Computed values

G0W0 from r²SCAN gives NaCl-type CaTe a calculated E_g,dir − E_g (G0W0, no excitonic effects) of 1.16 eV. DFT-r2SCAN predicts that the (301) surface of CaGeN2 [I-42d] has a surface energy γ of 1.66 J m⁻². DFT-r2SCAN predicts that Sn₇Fe₅ [I4mm] has a mass density of 7.88 g/cm^3, a decomposition energy ΔE_d (compound minus competing phases) of 156 meV/atom, a cohesive energy per atom of 3.69 eV per atom and a density of states at the Fermi level of 0.51 per eV per atom. DFT-HSE06 predicts that SnZn₂S₄ [I4̄2m] has a calculated band gap of 2.82 eV. DFT-r2SCAN predicts that GaMg₂SbN₄ [Pmn2₁] has a mass density of 4.79 g/cm^3, a decomposition energy ΔE_d (compound minus competing phases) of 0 meV/atom and a cohesive energy per atom of 4.06 eV per atom. DFT-r2SCAN gives a Rb₃AsS₄(110) slab [I4̄3m] (remark: may be polar) a surface energy γ of 0.61 J m⁻². a learned potential, Reuss's bound at 300 K, on a structure that the potential relaxed and DFT didn't predicts that ZrHf₃N₄ [Pm3̄m] has a bulk modulus in the Reuss approximation at 300 K computed with a machine-learned force field of 275.1 GPa. In the lab, Si (Fd-3m) shows a volume of 20.02 Å³/atom (298 K, diffraction). r²SCAN+rVV10 gives diamond cubic Si an average volume per atom of 20.1 A^3/atom.